Calculated properties

compound & space group & system & method & cell volume per atom [A^3/atom] & measured \\
\hline
orthorhombic Au1 Pt1 & Cmme, no. 67 & (2+2) SL & PBE & 17 & - \\
tetragonal ordered ZnS0.5Se0.5 & P-4m2, no. 115 & - & PBE & 22 & - \\
trigonal In2 O3 & P-3m1, no. 164 & - & MACE-MPA-0 (machine-learned potential) & 13 & In2 O3 (R-3c): volume = 12.61 Å³/atom (diffraction) \\
orthorhombic Ba3 Bi1 Sb1 Sr1 & Imm2, no. 44 & (1+1) SL & MACE-MPA-0 (machine-learned potential) & 43 & - \\
CsSnIClBr & Pmmm & 1 + 1 superlattice & MS2 & 41 & - \\
monoclinic Ge2 Ni1 Pd1 & P21/m, no. 11 & (1+1) SL & MACE-MPA-0 (machine-learned potential) & 15 & - \\
orthorhombic B2 Fe1 Ni1 & Pmn21, no. 31 & - & SevenNet-0 (machine-learned potential) & 8 & - \\
tetragonal ordered Cd0.5Zn0.5S & P-4m2, no. 115 & - & MACE-MPA-0 (machine-learned potential) & 23 & - \\
CsTaS3 & P63mc & - & PET-OMat-S (machine-learned potential) & 30 & - \\
trigonal Al2 In2 N6 Sc1 Y1 & P3m1, no. 156 & (1+1) SL & PBEsol & 11 & - \\
cubic Fe1 Sn1 Ti1 & F-43m, no. 216 & - & PBE & 18 & volume = 21.14 Å³/atom (diffraction) \\
Pd & Fm-3m & - & PBEsol & 15 & volume = 14.75 Å³/atom (diffraction) \\